ordered SnTe0.5S1.5 in C2, No. 5 | r²SCAN (remark: doubtful) | direction-averaged hole mass mh (harmonic mean) 1.181 m₀
ordered In0.75Al0.25P in Cm, No. 8 | GGA-PBEsol | direction-averaged hole mass mh (harmonic mean) 0.199 m₀
NaLiTe in P4/nmm | LDA | direction-averaged hole mass mh (harmonic mean) 0.449 m₀
WS2 (tungsten(IV) sulfide) in P63/mmc, No. 194 | PBE+D3(BJ) | direction-averaged hole mass mh (harmonic mean) 0.632 m₀ | highest zone-center phonon frequency of the computed cell 438.1 cm-1 [expt.: WS2 (single layer, P63/mmc): hole mass = 0.4 m_e (monolayer, film, 110 K, ARPES)]
ordered Mg0.25Cd0.25Hg0.5Te in Pm, No. 6, superlattice with 1/1 periodicity | GGA-PBE | direction-averaged hole mass mh (harmonic mean) 0.090 m₀
ordered HfGe0.5Si0.5O4 in Cmmm, No. 65 | r²SCAN | direction-averaged hole mass mh (harmonic mean) 1.688 m₀
2H-tungsten(IV) selenide in P63/mmc, No. 194 | GGA-PBEsol | direction-averaged hole mass mh (harmonic mean) 0.823 m₀ [expt.: WSe2 (1H monolayer, P63/mmc): hole mass = 0.4 m_e (monolayer, doped, scanning SET compressibility)]
Br3I3MgSn2 in P31m, No. 157, superlattice with 1/1 periodicity | PBEsol+D3(BJ) | direction-averaged hole mass mh (harmonic mean) 0.469 m₀
ordered Sn0.5Ge0.5Se0.5S0.5 in Pm, No. 6, superlattice with 2/2 periodicity | rev-vdW-DF2 | direction-averaged hole mass mh (harmonic mean) 0.371 m₀
ordered Cd0.5Zn0.5Se0.5Te0.25S0.25 in P3m1, No. 156, superlattice with 1/1 periodicity | GGA-PBEsol | direction-averaged hole mass mh (harmonic mean) 0.193 m₀
ordered Cd0.5Zn0.5S in P3m1, No. 156 | GGA-PBE | direction-averaged hole mass mh (harmonic mean) 0.412 m₀
ordered LiTa0.5Nb0.5O3 in R3, No. 146, superlattice with 2/2 periodicity | GGA-PBEsol (remark: doubtful) | direction-averaged hole mass mh (harmonic mean) 2.459 m₀